Simulation summary

Ag2ZrSSe2 [Cmc21] by PBEsol (remark: doubtful) → hole mass (harmonic mean over directions) 0.470 m_e
copper(I) dicyanamide (CuC2N3) [Cmcm, #63] by DSH → calculated band gap 5.31 eV
C4N5Te3 [P-1, #2], pressurized to 4.5 GPa by PBEsol+D3 → calculated band gap 0.00 eV
GeFBr [C2/m, #12] by TASK → hole mass (harmonic mean over directions) 0.966 m_e
Cd5MgSe4Te2 [P3m1], +0.8% uniaxial strain along [11-20] by PBEsol → calculated band gap 0.15 eV
CaPS3 [R-3, #148], +3% axial strain in the [1-100] direction by HSE06+D3 → calculated band gap 3.82 eV
Zr3Ir [Pm-3n] by MACE-MPA-0 (machine-learned potential) → volume 20.3 Å³ per atom; vs observed: Zr3Ir (I-42m): volume = 20.59 Å³/atom (diffraction)
Co3B2 (cobalt boride) [Imma, #74] by MACE-MPA-0 (machine-learned potential) → lowest optical phonon at the zone centre (negative if imaginary) 109.5 cm⁻¹
In5N4P [R3m, #160] by PET-MAD-S 1.6 (machine-learned potential) (remark: without LO-TO splitting) → highest zone-center phonon 579 cm⁻¹
ordered AgIn0.5Ga0.5S2 [I-42m, #121] by WC (remark: doubtful: it includes the strain energy of another functional's geometry) → formation energy -0.45 eV per atom
HfNbPtS6 (hafnium niobium platinum sulfide) [P3m1, #156], -1% axial strain in the [11-20] direction by HSE06+D3(BJ) → calculated band gap 0.00 eV
intermetallic FeCo2Ni9 [P4/mmm, #123] by PBEsol+SOC → magnetic moment 0.94 μB per atom
ordered NaMg0.5Hg0.5F3 [R3, #146], R3 ordering, 50% unlike pairs by r2SCAN → energy relative to the R3 order with 100% unlike pairs -0.674 meV/atom
ordered Hg0.5Zn0.5Se0.875Te0.125 [P3m1, #156] by PBEsol → volume 26.2 Å³ per atom
intermetallic HfIr5In4 [P4/mmm, #123] by LAK (remark: doubtful: it includes the strain energy of another functional's geometry) → formation energy -0.39 eV per atom
intermetallic HfTa3 [Fm-3m, #225] by LDA → bulk modulus 187 GPa
MnCo2Ge (manganese cobalt germanide) [Fm-3m, #225] by PBEsol → density of states within about 0.2 eV of the Fermi level 0.319 states/eV per atom, mean Fermi velocity 5.027 10⁵ m/s, spin polarisation near the Fermi level 97.48 %, largest spin moment on one atom 2.984 μB; vs observed: ordered moment = 3.6 μB (L21, for Mn)
CoNi3Cu4 [P4mm] by PBEsol+SOC → density of states within about 0.2 eV of the Fermi level 0.912 states/eV per atom, largest spin moment on one atom 1.661 μB, largest orbital moment on one atom, in size 0.104 μB
BN [Fmm2], +3% shear strain between [100] and [010] by GFN1-xTB (tight binding) → calculated band gap 3.77 eV; vs observed: unstrained BN (phase not stated): band gap = 6.4 eV (300 K, indirect)
Hg3Zn5S6Se2 [P3m1] by Stillinger-Weber (force field) → elastic constant C44 24.14 GPa, Poisson's ratio (Hill average) 0.346, longitudinal speed of sound in a polycrystal 4.426 km/s, transverse speed of sound in a polycrystal 2.145 km/s, elastic Debye temperature 254.6 K
ethenetetracarbonitrile (C6N4) [P2_1/c, #14], +0.8% (010) biaxial strain by HSE06+D3(BJ) → calculated smallest direct gap 3.049 eV
AuVF6 (gold vanadium fluoride) [R-3, #148] by M05-2X → calculated smallest direct gap 5.133 eV
cinnabar (mercury(II) sulfide) [P3_221, #154] by LDA → volume 20.2 Å³ per atom; vs observed: volume = 23.55 Å³/atom (diffraction)
Ti3Sb4 [I4/mmm] by HSE06 (remark: doubtful: it includes the strain energy of another functional's geometry) → formation energy -0.39 eV per atom